Calculated properties

When ZnTe (F-43m) is measured, the volume is 28.22 Å³/atom (diffraction). When ZnTe (F-43m) is calculated with PET-OMat-S (machine-learned potential), the volume per atom is 29.5 A^3/atom.

When AlO4Ta(001) surface (C2/m, no. 12) (t_film = 18.5 Å) is calculated with PBE, the theoretical direct band gap is 4.027 eV.